## rhombohedral B2NP (No. 160), +1.5% (10-10) biaxial strain
QSGW results
theoretical smallest direct gap: 2.432 eV

## Nb4Co4Ga2BiSb (I-4)
HSE06 results
theoretical smallest direct gap: 1.288 eV

## tetragonal copper gallium sulfide CuGaS2 (No. 115), cell parameters taken from CuGaSe2
HSE06 results
theoretical smallest direct gap: 1.119 eV
experiment: unstrained CuGaS2 (chalcopyrite, I-42d): band gap = 2.44 eV

## tetragonal Cu2AlBSe4 (No. 82)
AK13 results
theoretical smallest direct gap: 2.146 eV

## LiI (P63/mmc)
HSE06 results
theoretical smallest direct gap: 4.808 eV
experiment: LiI (NaCl structure, Fm-3m): band gap = 6.1 eV

## α-Mg2C3
HLE17 results
theoretical smallest direct gap: 3.108 eV

## monoclinic Ag2HgGeS3Te (No. 8), -1.5% (001) biaxial strain
r2SCAN0 results
theoretical smallest direct gap: 1.888 eV
energy relative to the unstrained cell: 1.990 meV/atom
mean in-plane stress, positive in tension: -0.860 GPa

## trigonal Cd2Mg2SSe3 (No. 156)
M05-2X results
theoretical smallest direct gap: 4.537 eV

## trigonal strontium calcium oxide Sr2CaO3 (No. 164), +1% (0001) biaxial strain
PBEsol results
theoretical smallest direct gap: 3.377 eV

## rhombohedral Ba2NF (No. 166), under 6 GPa pressure
evGW0@r2SCAN results
theoretical smallest direct gap: 1.722 eV

## Hf2PbGeO8 (Cmmm)
r2SCAN results
theoretical smallest direct gap: 1.469 eV

## orthorhombic potassium lithium iodide K3Li2I5 (No. 44)
r2SCAN results
theoretical smallest direct gap: 4.403 eV

## trigonal RaP2O6 (No. 162), cell parameters taken from RaAs2O6
HSE06 results
theoretical smallest direct gap: 5.414 eV

## β-Si3N4 (No. 176), under 3 GPa pressure
HSE06 results
theoretical smallest direct gap: 6.089 eV
experiment: Si3N4 (c (cubic), Fd-3m) at ambient pressure: band gap = 4.8 eV

## AlRhF6 (R-3), -3% uniaxial strain along [1-100]
HSE06 results
theoretical smallest direct gap: 4.400 eV

## orthorhombic K4SiGeSb4 (No. 23)
AM05 results
theoretical smallest direct gap: 0.442 eV

## tetragonal yttrium lutetium vanadium selenide YLuV2Se8 (No. 82)
r2SCAN results
theoretical smallest direct gap: 0.304 eV

## monoclinic potassium silver oxide KAgO2 (No. 15)
AK13 results
theoretical smallest direct gap: 1.862 eV

## trigonal Y2CN2O2 (No. 164)
PBEsol results
theoretical smallest direct gap: 3.918 eV

## rhombohedral potassium bismuth selenide KBiSe2 (No. 160), under 4.5 GPa pressure
PBEsol results
theoretical smallest direct gap: 1.378 eV
experiment: KBiSe2 (alloy, Fm-3m) at ambient pressure: band gap = 0.84 eV (diffuse reflectance)

## cubic NaTaO3
HSE06 results
theoretical smallest direct gap: 4.560 eV
experiment: NaTaO3 (orthorhombic perovskite, Pnma): band gap = 4.0 eV

## Bi4Se3O4 (Amm2), -3.6% biaxial strain in the (010) plane
HSE06 results
theoretical smallest direct gap: 1.809 eV
energy relative to the unstrained cell: 20.42 meV/atom
mean in-plane stress, positive in tension: -4.818 GPa

## SrMg2N2 (P-3m1), -1.5% uniaxial strain along [1-100]
OFR2 results
theoretical smallest direct gap: 2.010 eV

## β-GaS (No. 194)
r2SCAN+rVV10 results
theoretical smallest direct gap: 2.240 eV
experiment: smallest direct gap = 2.79 eV (powder, diffuse reflectance)

## B3N2P (Imm2)
HSE06 results
theoretical smallest direct gap: 1.677 eV

## CdHfN2 (R-3m), +0.8% biaxial strain in the (0001) plane
HSE12 results
theoretical smallest direct gap: 3.740 eV
energy relative to the unstrained cell: 2.279 meV/atom
mean in-plane stress, positive in tension: 3.802 GPa

## cubic Sr-Au-Bi compound Sr2AuBi (No. 225)
rSCAN results
theoretical smallest direct gap: 0.716 eV

## SnSi3 (P3m1), -0.75% biaxial strain in the (0001) plane
r2SCAN results
remark: doubtful: the gap is so narrow that the bands may be crossed or inverted
theoretical smallest direct gap: 0.463 eV

## orthorhombic Pb3SeTe2 (No. 71)
PBEsol results
theoretical smallest direct gap: 0.397 eV

## tetragonal cadmium mercury zinc sulfide CdHgZn2S4 (No. 111)
MS2 results
theoretical smallest direct gap: 1.237 eV

## zincblende ZnTe, -1% (001) biaxial strain
LDA (VWN) results
theoretical smallest direct gap: 1.004 eV
experiment: unstrained ZnTe (F-43m): band gap = 2.26 eV

## rhombohedral rubidium lanthanum oxide RbLaO2 (No. 166)
HSE06@PBE results
theoretical smallest direct gap: 4.930 eV